{"compound": "La2GaGe2", "space_group": "C2/c", "method": "r2SCAN meta-GGA", "largest atomic moment [μB]": 0.10, "magnetisation [T]": 0.05, "size of the spin polarisation at Fermi level [%]": 17, "lead of parallel spins over the best other order [meV per magnetic atom]": 3}
{"compound": "LuZr2Si2", "space_group": "P4/mbm", "method": "r2SCAN meta-GGA", "largest atomic moment [μB]": 0.09, "magnetisation [T]": 0.07, "size of the spin polarisation at Fermi level [%]": 20, "lead of parallel spins over the best other order [meV per magnetic atom]": 1.9}
{"compound": "CmBO3", "space_group": "Pna21", "method": "r2SCAN+rVV10", "largest atomic moment [μB]": 6.32, "magnetisation [T]": 0.00, "lead of parallel spins over the best other order [meV per magnetic atom]": -8.9}
{"compound": "V2SiB2", "space_group": "Cmmm", "method": "r2SCAN meta-GGA", "largest atomic moment [μB]": 0.44, "magnetisation [T]": 0.00, "size of the spin polarisation at Fermi level [%]": 0.0, "lead of parallel spins over the best other order [meV per magnetic atom]": -1}
{"compound": "ReCo", "space_group": "Pmma", "method": "r2SCAN meta-GGA", "largest atomic moment [μB]": 1.04, "magnetisation [T]": 0.00, "size of the spin polarisation at Fermi level [%]": 0.0, "lead of parallel spins over the best other order [meV per magnetic atom]": -36}
{"compound": "MnCrO(PO4)", "space_group": "C2/c", "method": "r2SCAN+U", "largest atomic moment [μB]": 4.19, "magnetisation [T]": 0.26, "lead of parallel spins over the best other order [meV per magnetic atom]": -87.2}
{"compound": "KSrCoF6", "space_group": "P-1", "method": "r2SCAN+U", "largest atomic moment [μB]": 3.12, "magnetisation [T]": 0.00, "lead of parallel spins over the best other order [meV per magnetic atom]": -1}
{"compound": "K2CrO3", "space_group": "Cmc21", "method": "r2SCAN meta-GGA", "remark": "the magnetic order is undecided", "largest atomic moment [μB]": 1.49, "magnetisation [T]": 0.21, "lead of parallel spins over the best other order [meV per magnetic atom]": 0.0}
{"compound": "MnBr", "space_group": "C2/m", "method": "r2SCAN+U", "largest atomic moment [μB]": 4.52, "magnetisation [T]": 0.00}
{"compound": "VO2", "space_group": "P21/c", "method": "r2SCAN meta-GGA", "largest atomic moment [μB]": 0.80, "magnetisation [T]": 0.35, "lead of parallel spins over the best other order [meV per magnetic atom]": 16}
{"compound": "Mg2Ni6B", "space_group": "Fm-3m", "method": "r2SCAN meta-GGA", "largest atomic moment [μB]": 0.12, "magnetisation [T]": 0.07, "size of the spin polarisation at Fermi level [%]": 77, "lead of parallel spins over the best other order [meV per magnetic atom]": 2}
{"compound": "MnCo3", "space_group": "Pm-3m", "method": "r2SCAN meta-GGA", "largest atomic moment [μB]": 3.49, "magnetisation [T]": 2.24, "size of the spin polarisation at Fermi level [%]": 61, "lead of parallel spins over the best other order [meV per magnetic atom]": 95.2, "experimental value": "Co0.75Mn0.25 (alloy, Fm-3m): ordered moment = 0.6 μB (for Co, average moment), saturation moment per atom = 0.5 μB (magnetisation)"}
{"compound": "MnV2O5", "space_group": "C2/c", "method": "r2SCAN+U", "largest atomic moment [μB]": 4.16, "magnetisation [T]": 0.00, "lead of parallel spins over the best other order [meV per magnetic atom]": -33.6}
{"compound": "MnCr2O6", "space_group": "P42/mnm", "method": "r2SCAN+U", "largest atomic moment [μB]": 2.70, "magnetisation [T]": 0.96, "size of the spin polarisation at Fermi level [%]": 100, "lead of parallel spins over the best other order [meV per magnetic atom]": 36}
{"compound": "LiZnFeV2O8", "space_group": "P1", "method": "r2SCAN+U", "largest atomic moment [μB]": 3.90, "magnetisation [T]": 0.00, "lead of parallel spins over the best other order [meV per magnetic atom]": -6.5}
{"compound": "CsFeOSe", "space_group": "Ima2", "method": "HSE06 hybrid DFT", "largest atomic moment [μB]": 3.55, "magnetisation [T]": 0.00, "lead of parallel spins over the best other order [meV per magnetic atom]": -363}
{"compound": "Li2MnVF6", "space_group": "R3", "method": "r2SCAN+U", "largest atomic moment [μB]": 4.23, "magnetisation [T]": 0.00, "lead of parallel spins over the best other order [meV per magnetic atom]": -43.6}
{"compound": "UBr2Cl", "space_group": "P21/m", "method": "r2SCAN+rVV10", "remark": "the magnetic order is undecided", "largest atomic moment [μB]": 2.76, "magnetisation [T]": 0.31, "lead of parallel spins over the best other order [meV per magnetic atom]": 0.0}
{"compound": "VMnNi6", "space_group": "P4/mmm", "method": "r2SCAN+rVV10", "largest atomic moment [μB]": 3.67, "magnetisation [T]": 0.69, "size of the spin polarisation at Fermi level [%]": 35, "lead of parallel spins over the best other order [meV per magnetic atom]": 86.4}
{"compound": "Na3YbF6", "space_group": "P-31c", "method": "r2SCAN meta-GGA", "largest atomic moment [μB]": 0.96, "magnetisation [T]": 0.08, "lead of parallel spins over the best other order [meV per magnetic atom]": 0.0}
{"compound": "HfCrGe", "space_group": "I4/mmm", "method": "r2SCAN meta-GGA", "largest atomic moment [μB]": 3.00, "magnetisation [T]": 0.00, "size of the spin polarisation at Fermi level [%]": 0.0, "lead of parallel spins over the best other order [meV per magnetic atom]": -414}
{"compound": "CsMnFeSe3", "space_group": "C2221", "method": "r2SCAN+rVV10", "largest atomic moment [μB]": 4.25, "magnetisation [T]": 0.00, "lead of parallel spins over the best other order [meV per magnetic atom]": -274}
{"compound": "CoFe2TcO6", "space_group": "R3", "method": "r2SCAN+U", "largest atomic moment [μB]": 3.91, "magnetisation [T]": 0.00, "lead of parallel spins over the best other order [meV per magnetic atom]": -216.2}
{"compound": "CaCoGe2O6", "space_group": "C2/c", "method": "r2SCAN+U", "largest atomic moment [μB]": 2.62, "magnetisation [T]": 0.00, "lead of parallel spins over the best other order [meV per magnetic atom]": -3, "experimental value": "ordered moment = 3.28 μB (for Co, 1.4 K, neutron powder diffraction)"}
{"compound": "TlCu3O4", "space_group": "Fm-3m", "method": "r2SCAN+rVV10", "largest atomic moment [μB]": 0.46, "magnetisation [T]": 0.00, "size of the spin polarisation at Fermi level [%]": 83, "lead of parallel spins over the best other order [meV per magnetic atom]": -30}
{"compound": "Ba2CuPdO4", "space_group": "C2/m", "method": "r2SCAN meta-GGA", "largest atomic moment [μB]": 0.55, "magnetisation [T]": 0.00, "lead of parallel spins over the best other order [meV per magnetic atom]": -44.7}
{"compound": "PaSiO4", "space_group": "I41/amd", "method": "r2SCAN meta-GGA", "largest atomic moment [μB]": 0.81, "magnetisation [T]": 0.15, "lead of parallel spins over the best other order [meV per magnetic atom]": 10}
{"compound": "spinel Ni2GeO4", "method": "DFT (PBE)", "largest atomic moment [μB]": 1.53, "magnetisation [T]": 0.00, "lead of parallel spins over the best other order [meV per magnetic atom]": -17, "experimental value": "ordered moment = 2.2 μB (cubic, for Ni, 4.2 K)"}
{"compound": "CdMnO3", "space_group": "R-3", "method": "r2SCAN+U", "largest atomic moment [μB]": 2.68, "magnetisation [T]": 0.62, "lead of parallel spins over the best other order [meV per magnetic atom]": 2.4}
{"compound": "Mn2Al2O5(OH)3", "space_group": "Pm", "method": "r2SCAN+rVV10", "largest atomic moment [μB]": 3.22, "magnetisation [T]": 0.00, "lead of parallel spins over the best other order [meV per magnetic atom]": -31}
{"compound": "Rb4ScCr2F12", "space_group": "Cm", "method": "r2SCAN+U", "largest atomic moment [μB]": 3.14, "magnetisation [T]": 0.00, "lead of parallel spins over the best other order [meV per magnetic atom]": -6}
{"compound": "ZrNi4Sn", "space_group": "F-43m", "method": "r2SCAN meta-GGA", "remark": "the magnetic order is undecided", "largest atomic moment [μB]": 0.21, "magnetisation [T]": 0.09, "size of the spin polarisation at Fermi level [%]": 24, "lead of parallel spins over the best other order [meV per magnetic atom]": 3}